Simulation summary

Crystal; Space group; experiment; Theory; Remark; Formation energy [eV/atom]
Bi4SeS3Cl4; Pm; -; PBE+D3(BJ); -; -0.78
TiCo₃Al₂; Pmma, no. 51; -; MACE-MPA-0 (machine-learned potential); -; -0.57
ordered InAs₀.₈Sb₀.₂; R3m, no. 160; -; SevenNet-0 (machine-learned potential); -; -0.20
ordered GaAs₀.₅Sb₀.₅; P3m1, no. 156; -; r2SCAN meta-GGA; -; -0.29
HfZr₂TiN₄; P4/mmm, no. 123; -; TPSS; doubtful: it includes the strain energy of another functional's geometry; -1.81
ZrSnS₂Se₂; Pm, no. 6; -; MACE-MPA-0+D3(BJ) (machine-learned potential); -; -0.95
chalcopyrite lithium indium telluride; I4̄2d, no. 122; -; SCAN; doubtful: it includes the strain energy of another functional's geometry; -0.72
In₃NAs₂; P3m1, no. 156; -; PET-OMat-S (machine-learned potential); -; 0.05
double perovskite NaBa₂ReO₆; -; -; WC; -; -2.37
CoCuAl₂; Pmn2₁, no. 31; -; PW91; doubtful: it includes the strain energy of another functional's geometry; -0.33
CaBi₂; Cmcm, no. 63; -; GGA-PBE; doubtful: it includes the strain energy of another functional's geometry; -0.53
β-silicon nitride; -; formation enthalpy -828 kJ/mol (powder, 298.15 K, fluorine combustion calorimetry); DFT-LDA; doubtful: it includes the strain energy of another functional's geometry; -1.62